| Compound | Symmetry | System | Functional | Remark | Result | experiment |
|---|---|---|---|---|---|---|
| Na₂Nb₂Se₃S | P3m1, trigonal | - | LDA | - | hole mass (harmonic mean over directions) 0.696 m_e | - |
| LiBa4Ta3O12 | Im-3m | - | PBEsol | - | refractive index at 193 nm 1.861; extinction coefficient at 193 nm 0.766; long-wavelength refractive index (mean over directions) 2.229; birefringence (extraordinary less ordinary index) 0.000 | - |
| barium cobalt phosphide Ba₂Co₃P₃ | Immm, orthorhombic | - | r2SCAN | - | formation energy -0.64 eV/atom | - |
| nickel titanium oxide (NiTiO₃) | R32, rhombohedral | ordered, space group R32, 12% unlike pairs | r2SCAN | - | density 5.010 g/cm³; mean distance to the nearest neighbour 1.914 Å; lattice constant a 5.068 Å; lattice constant c 27.64 Å | NiTiO3 (R-3): density 5.097 g/cm³ |
| antifluorite magnesium germanide | - | uniaxial [001] strain of +1% | mTASK | - | onset of strong absorption (10 per μm) 3.185 eV; reflectance at 589 nm 29.00 %; refractive index at 589 nm 3.334; extinction coefficient at 589 nm 0.000; refractive index at 193 nm 0.976; extinction coefficient at 193 nm 2.576 | unstrained Mg2Ge (Fm-3m): refractive index 3.9 (at 550 nm, approximate value) |
| Ti-Ir-Cu compound TiIrCu₄ | F4̄3m, cubic | - | PBEsol | - | formation energy -0.17 eV/atom | - |
| Al₆BAs₇ | R3m, rhombohedral | +2.25% (0001) biaxial strain | HSE06 | - | volume 22.3 Å³/atom | - |
| C₄H₁₁NO₂S | Pmn2₁, orthorhombic | - | rVV10 | - | hole mass (harmonic mean over directions) 1.431 m_e | - |
| C₁₀Br₈N₂ | P2₁/c, monoclinic | P = 2 GPa | r2SCAN+D3(BJ) | - | lattice constant a 5.806 Å; lattice constant b 10.31 Å; lattice constant c 12.22 Å; density 3.576 g/cm³; mean distance to the nearest neighbour 1.578 Å; shortest distance from N to its first shell of neighbours 1.174 Å | - |
| InFeIr2 | Fm-3m | - | HSE06 | - | computed band gap 0.00 eV | - |
| strontium cadmium arsenide SrCd₆As₂ | P4/mmm, tetragonal | P = 3 GPa | r2SCAN | - | volume 22.2 Å³/atom | - |
| barium calcium phosphide BaCaP | P4/nmm, tetragonal | - | PET-MAD-S 1.6 (machine-learned potential) | - | elastic constant C44 20.03 GPa; Poisson's ratio (Hill average) 0.256; longitudinal speed of sound in a polycrystal 4.230 km/s; transverse speed of sound in a polycrystal 2.422 km/s; elastic Debye temperature 258.6 K | - |
| Co2NiGa | P4/mmm | - | PBEsol | - | density of states within about 0.2 eV of the Fermi level 1.300 states/eV per atom; mean Fermi velocity 1.650 10⁵ m/s; spin polarisation near the Fermi level -78.57 %; largest spin moment on one atom 1.365 μB | - |
| In₂B₂Sb₃As | P3m1, trigonal | - | vdW-DF-cx | - | formation energy 0.35 eV/atom | - |
| magnesium sulfide MgS₂ | Pa3̄, cubic | - | PBEsol | - | static dielectric constant 9.2 | - |
| AuCu3-type LaPd₃ | - | - | PBEsol | - | density 10.64 g/cm³; mean distance to the nearest neighbour 2.935 Å; lattice constant a 4.151 Å; mean distance from the La site to its 12 nearest neighbours 2.935 Å | a = 4.225 Å (diffraction) |
| Ga₅Al₃Te₃Se₅ | P3m1, trigonal | P = 0.5 GPa | HSE06+D3 | - | change in volume -2.925 % | - |
| Li-Tm-Ni-Sn compound LiTmNiSn | F4̄3m, cubic | - | PET-OMat-S (machine-learned potential) | - | formation energy -0.59 eV/atom | - |
| HfZr₃Co₄Fe₄In₄ | P4̄3m, cubic | - | HSE06 | doubtful: it includes the strain energy of another functional's geometry | formation energy 0.11 eV/atom | - |
| Cr2TiW2N5 | P3m1 | P3m1 order with 10% unlike pairs | PBEsol | - | net magnetic moment 0.04 μB/atom | - |
| Mn2AlSi | I4/mmm | spins alternating (001) planes | PBEsol | - | lattice constant a 3.771 Å; lattice constant c 6.698 Å; density 5.751 g/cm³; mean distance to the nearest neighbour 2.516 Å | - |
| potassium hexafluororhenate(IV) (K₂ReF₆) | P3̄m1, trigonal | - | SevenNet-0+D3(BJ) (machine-learned potential) | - | shear modulus (Hill average) 13.19 GPa; Young's modulus (Hill average) 34.80 GPa; elastic constant C11 56.78 GPa; elastic constant C12 24.65 GPa; elastic constant C13 21.53 GPa; elastic constant C33 43.13 GPa | - |
| rubidium zinc indium chloride RbZnInCl₆ | P312, trigonal | - | SevenNet-0 (machine-learned potential) | - | bulk modulus 15 GPa | - |
| Sc2LiAgS4 | Ima2 | - | MS2 | - | computed smallest direct gap 1.168 eV | - |